We ran revPBE on C14 YOs2 and found that its net spin moment is 0.00 Bohr magnetons per atom. We ran HSE06 on CeN (Fm-3m) and found that its net spin moment is 0.50 Bohr magnetons per atom. We ran BLYP on 1T-chromium ditelluride and found that its net spin moment is 0.83 Bohr magnetons per atom. Experiment gives CrTe2 (P-3m1) a saturation moment per atom of 0.5667 μB. We ran r2SCAN on K3 Mo10 O30 (C2/m) and found that its net spin moment is 0.00 Bohr magnetons per atom. When MnSn2 (manganese distannide) (I4/mcm) is calculated with r2SCAN+D4 (remark: in its own antiferromagnetic order), the net spin moment is 0.00 Bohr magnetons per atom. We ran LDA on lithiophilite (LMP) (remark: in its own antiferromagnetic order) and found that its net spin moment is 0.00 Bohr magnetons per atom. When full-Heusler Ni2TiSn is calculated with HSEsol, the net spin moment is 0.00 Bohr magnetons per atom. When Ca4GdO(BO3)3 (Cm) is calculated with HSE06+D3 (remark: in its own antiferromagnetic order), the net spin moment is 0.00 Bohr magnetons per atom. When GdAlO3 perovskite (Pnma) is calculated with r2SCAN0 (remark: in its own antiferromagnetic order), the net spin moment is 0.00 Bohr magnetons per atom. We ran BEEF-vdW on GdFe3(BO3)4 (R32) (remark: in its own antiferromagnetic order) and found that its net spin moment is 0.00 Bohr magnetons per atom. When CoB (Pnma) is calculated with r2SCAN+D4, the net spin moment is 0.00 Bohr magnetons per atom. When Cr1 O6 Sc3 (R-3) is calculated with optB88-vdW, the net spin moment is 0.30 Bohr magnetons per atom. We ran BLYP on perovskite sodium trifluoromanganate (remark: in its own antiferromagnetic order) and found that its net spin moment is 0.00 Bohr magnetons per atom. We ran BLYP on perovskite rubidium manganese trifluoride (remark: in its own antiferromagnetic order) and found that its net spin moment is 0.00 Bohr magnetons per atom. When Ce1 Ru4 Sb12 (Im-3) is calculated with PBE+D3 (remark: in its own antiferromagnetic order), the net spin moment is 0.00 Bohr magnetons per atom. When Cu1 S4 V2 (Fd-3m) is calculated with r2SCAN+rVV10, the net spin moment is 0.43 Bohr magnetons per atom.